Computed values

SevenNet-0 (machine-learned potential) predicts that PdNiGe2 (space group P2_1/c) (+3% biaxial strain in the (001) plane) has a volume of 15 Å³ per atom.
SevenNet-0 (machine-learned potential) predicts that InAlN2 (space group P3m1) (+0.75% biaxial strain in the (0001) plane) has a volume of 13 Å³ per atom.
CHGNet 0.3.0+D3(BJ) (machine-learned potential) predicts that beta-copper monoiodide (space group P6_3mc) has a volume of 27 Å³ per atom. In the lab, it shows a volume of 28.51 Å³/atom (diffraction).
PBE+D3(BJ) predicts that AlB5N3Sb3 (space group C2) has a volume of 18 Å³ per atom.
GFN1-xTB (tight binding) predicts that InAlPAs (space group P3m1) (-1% biaxial strain in the (0001) plane) has a volume of 23 Å³ per atom.
r2SCAN predicts that β-platinic oxide (space group Pnnm) has a volume of 11 Å³ per atom.
PBE+D3 gives diindium trioxide (space group R-3) a volume of 14 Å³ per atom. As measured, In2O3 (R-3c) has a volume of 12.61 Å³/atom (diffraction).
PBE predicts that Mg7Nb4V2 (space group R-3m) has a volume of 18 Å³ per atom.
PBE+U gives YRe2FeO8 (space group P2/c) a volume of 12 Å³ per atom.
GFN1-xTB (tight binding) predicts that WC-type vanadium(III) nitride (space group P-6m2) has a volume of 8 Å³ per atom. When VN (Fm-3m) is measured, the volume is 8.82 Å³/atom (293 K, diffraction).
PBE gives copper aluminum dioxide (space group R3m) (at 1.5 GPa) a volume of 11 Å³ per atom. Experiment gives CuAlO2 (R-3m) at ambient pressure a volume of 10.04 Å³/atom (diffraction).
LDA gives MgCdZn2O4 (space group P3m1) (P3m1 order with 10% unlike pairs) a volume of 13 Å³ per atom.
GFN1-xTB (tight binding) predicts that Ge3Si5 (space group Pm) (-1.6% uniaxial strain along [100]) has a volume of 23 Å³ per atom.
PBE predicts that WCS (space group C2/m) (at 5 GPa) has a volume of 12 Å³ per atom.
RPBE gives InBiFe2O6 (space group R3) a volume of 13 Å³ per atom.
PBE+D3(BJ) gives MoTaS2Te2 (space group P-6m2) a volume of 21 Å³ per atom.